Simulation summary

CsCl-type YAg; r²SCAN; density of states within about 0.4 eV of the Fermi energy: 0.654 states/eV per atom
Ru₃PtNi₂ (P3m1, trigonal); GGA-PBEsol; cell volume per atom: 12.9 Å3/atom
KB₃S₅ (P1, triclinic), +1.2% uniaxial strain along [010]; HSE; calculated band gap: 3.63 eV
La₅YAu₄Ga₂ (I4mm, tetragonal); r2SCAN+SOC (remark: doubtful: the average over energy may be far from the value at the Fermi level itself, and can even change the other way); density of states within about 0.4 eV of the Fermi energy: 0.746 states/eV per atom
CdSiPBi (I2₁2₁2₁, orthorhombic); BEEF-vdW; lowest zone-center optical phonon frequency (negative if imaginary): 28.82 cm^-1
Rb₂NaHgF₆ (Fm3̄m, cubic); GGA-PBEsol; G_VRH: 8.12 GPa; VRH Young's modulus: 22.75 GPa; second-order elastic constant C11: 43.10 GPa; second-order elastic constant C12: 35.49 GPa; second-order elastic constant C44: 13.41 GPa; Poisson's ratio (Voigt–Reuss–Hill average): 0.400
NaAgGa₂Te₄ (I4̄, tetragonal), -2.25% biaxial strain in the (001) plane; r²SCAN (remark: without LO-TO splitting); highest Γ-point phonon frequency: 206 cm^-1
RuCuAl₂ (P6₃mc, hexagonal); MACE-MPA-0 (machine-learned potential); compression modulus: 127 GPa
Nb₂BC (Amm2, orthorhombic); MACE-MPA-0 (machine-learned potential); E_f: -0.38 eV atom⁻¹
NaLaHfO₄ (P4/nmm, tetragonal); evGW0@r2SCAN; calculated band gap: 5.37 eV
Zr₂VAl₃ (R3̄m, rhombohedral), +1.2% uniaxial strain along [0001]; r²SCAN; calculated band gap: 0.00 eV
MgZnK₂F₆ (Fm3̄m, cubic); PET-MAD-S 1.6 (machine-learned potential); cell volume per atom: 12.9 Å3/atom
VZn₃ (Fm3̄m, cubic); SevenNet-0 (machine-learned potential); cell volume per atom: 14.1 Å3/atom; vs lab value: VZn3 (Pm-3m): volume = 14.24 Å³/atom (diffraction)
MoFe₂InN (P4/mmm, tetragonal); r2SCAN+SOC; density of states within about 0.2 eV of the Fermi energy: 0.529 states/eV per atom; maximum spin magnetic moment on a single atom: 2.388 μ_B; largest orbital moment magnitude on any atom: 0.056 μ_B
RhTeS₂ (C2/m, monoclinic), +0.8% biaxial strain in the (001) plane; PET-OMat-S (machine-learned potential); strain energy: 1.153 meV atom⁻¹; average in-plane stress (σ_xx + σ_yy)/2 (tensile > 0): 1.016 GPa
ordered AlP₀.₂₅As₀.₇₅ (P4̄m2, tetragonal); GGA-PBEsol; conduction-band effective mass: 0.30 mₑ